First-principles data

Formula  Space group  System  Functional  Remark  Result  lab value
Sr₂CP₂Cl₂  C2/m, #12  -3% biaxial strain parallel to (001)  PW91  without LO-TO splitting  highest phonon wavenumber at q = 0 (without LO–TO splitting) 1286 cm^-1  -
Ni₄Si₃Ge  Pm, #6  -  GFN1-xTB (tight binding)  doubtful: it relaxed to a cell whose proportions differ from the given one's by over 8%  G_H 24.05 GPa; isotropic Young's modulus in the Voigt–Reuss–Hill (VRH) scheme 66.30 GPa; Poisson's ratio ν_H in the Hill approximation 0.379; v_L (polycrystal) 4.572 km s⁻¹; S-wave velocity of the polycrystalline material 2.022 km s⁻¹; Debye temperature from elastic wave velocities 283.1 K  -
Co₇Nb₄Ge₆  Im3̄m, #229  -  GGA-PBEsol  -  magnetic moment 0.27 μB/atom  -
TiSnPb₂O₆  P4/mmm, #123  -  PBEsol+U  -  hole eff. mass (directional harmonic avg.) 0.472 m_0  -
SrRuO3  C2/m  -2% biaxial strain in the (100) plane  GGA-PBE  -  largest Ru–ligand distance in the first coordination shell 2.034 Å; strain along the (100) plane normal 3.340 %  -
Hg₂AsF  P3m1, #156  -  GGA-PBEsol  -  near-Fermi-level density of states (DOS, window half-width ≈ 0.2 eV) 0.286 states/eV per atom; ⟨v_F⟩ 6.442 10⁵ m/s  -
SiSn  P6₃/mmc, #194  -  GGA-PBEsol  doubtful: it includes the strain energy of another functional's geometry  energy relative to the P3̄m1 phase 127.0 meV per atom  -
Ga₂BP₃  Imm2, #44  -  r2SCAN+D4  -  min. optical phonon freq. at Γ (imag. as negative) 112.2 cm^-1; relative permittivity ε_r (electronic contribution, averaged over directions) 9.666; long-wavelength refractive index n_∞ averaged over polarisation directions 3.109  -
NbTaK₂O₆  Amm2, #38  -0.75% biaxial strain parallel to (001)  PET-MAD-S 1.6 (machine-learned potential)  -  E_strain 1.491 meV per atom; mean biaxial stress (tension positive) -2.454 GPa  -
Tl₃I₂Br  P6̄m2, #187  -  GGA-PBE  -  hole eff. mass (directional harmonic avg.) 0.387 m_0; G_H 5.17 GPa; isotropic Young's modulus in the Voigt–Reuss–Hill (VRH) scheme 13.83 GPa; elastic tensor component C11 17.45 GPa; elastic tensor component C12 11.24 GPa  -
AlGa₂InO₆  Cm, #8  +1.6% biaxial strain parallel to (001)  HSE06@PBE  -  computed minimum direct band gap 3.106 eV  -
InScY₂N₄  P2/m, #10  -1.6% biaxial strain parallel to (001)  GGA-PBEsol  doubtful  relative permittivity ε_r (electronic contribution, averaged over directions) 10.26; long-wavelength refractive index n_∞ averaged over polarisation directions 3.203  -
NbLuO₄  I4₁/amd, #141  -  GGA-PBEsol  -  Debye temperature from elastic wave velocities 318.5 K  -
NbWS4  P-6m2  -  GGA-PBE  doubtful: it includes the strain energy of another functional's geometry  formation enthalpy -0.95 eV per atom  -
GaCoAgF₆  P321, #150  -  r²SCAN  -  magnetic moment 0.33 μB/atom  -
tetragonal TiCaO₃  -  ε_biax = +2.4% in the (001) plane, all other strains zero  r²SCAN  -  E_strain 14.80 meV per atom; mean biaxial stress (tension positive) 8.778 GPa  -
rock-salt ZrC  Fm3̄m, #225  -  GGA-PBE  -  elastic tensor component C44 153.8 GPa; Poisson's ratio ν_H in the Hill approximation 0.205; v_L (polycrystal) 8.211 km s⁻¹; S-wave velocity of the polycrystalline material 5.001 km s⁻¹; Debye temperature from elastic wave velocities 699.7 K  C44 = 159.3 GPa (cubic, single crystal, 298 K), Poisson's ratio = 0.196 (cubic, 293 K, polycrystal average from single-crystal data), longitudinal speed of sound = 8.24 km/s (298 K), Debye temperature = 649 K (NaCl type, calorimetric)
AlIn₄PSb₄  P4mm, #99  -  WC  -  near-Fermi-level density of states (DOS, window half-width ≈ 0.2 eV) 0.452 states/eV per atom  -
ZrTiSi2  Cmmm  -  WC  -  near-Fermi-level density of states (DOS, window half-width ≈ 0.2 eV) 0.559 states/eV per atom  -
h-BN  P6₃/mmc, #194  -0.75% biaxial strain parallel to (0001)  rev-vdW-DF2  -  computed band-gap energy 3.55 eV  unstrained BN (hexagonal, P63/mmc): band gap = 5.9 eV
PtTe₂  -  ultrathin sheet, ε_biax = +1% in plane  revPBE  -  E_strain 2.089 meV per atom; mean normal membrane stress (tension positive) 0.786 N/m  -
LaNdS₆  -  ultrathin sheet  GGA-PBEsol  -  near-Fermi-level density of states (DOS, window half-width ≈ 0.2 eV) 0.618 states/eV per atom; near-E_F spin polarization 71.77 %; maximum local spin moment 2.872 Bohr magnetons  -
Bi₂LiKO₆  R3, #146  using the KLiNb₂O₆ cell parameters  GGA-PBE  -  average electron effective mass 0.61 m_0  -
AlCuRuPt  Pmmm, #47  pressure: 9 GPa  GGA-PBEsol  -  cell parameter a 3.080 Å; cell length b 4.073 Å; c lattice constant 4.050 Å; theoretical density 12.64 g/cm^3; ⟨d_NN⟩ 2.544 Å; ⟨d⟩ from the Ru site to its 12 NNs 2.656 Å  -
Ti4CoAlN2  P-6m2  -  r²SCAN  -  volume 12.3 Å3/atom  -
MgGeO₂  P4mm, #99  -  LAK  -  computed band-gap energy 1.86 eV  -
high-temperature cubic SnNi₃  -  -  r²SCAN  -  near-Fermi-level density of states (DOS, window half-width ≈ 0.2 eV) 0.668 states/eV per atom; ⟨v_F⟩ 4.936 10⁵ m/s  -
Mo  Im3̄m, #229  -  MS2  -  volume 15.6 Å3/atom  volume = 15.59 Å³/atom (diffraction)
cubic SrZrO3  Pm-3m  -  r²SCAN  -  volume 14.3 Å3/atom  SrZrO3 (Pnma): volume = 13.79 Å³/atom (diffraction)
Co₇Rh₃  P3m1, #156  +1% biaxial strain parallel to (0001)  PET-OMat-S (machine-learned potential)  -  E_strain 2.664 meV per atom; mean biaxial stress (tension positive) 3.519 GPa  -
MnNb  R3̄m, #166  sheared by +3% between the [11̄00] and [0001] axes  GGA-PBE  -  near-Fermi-level density of states (DOS, window half-width ≈ 0.2 eV) 0.994 states/eV per atom; ⟨v_F⟩ 4.483 10⁵ m/s; E_strain 0.613 meV per atom; shear stress σ_s 0.453 GPa  -
Ga₂ZnS₄  -  ultrathin sheet  HSE06  -  computed band-gap energy 2.41 eV  -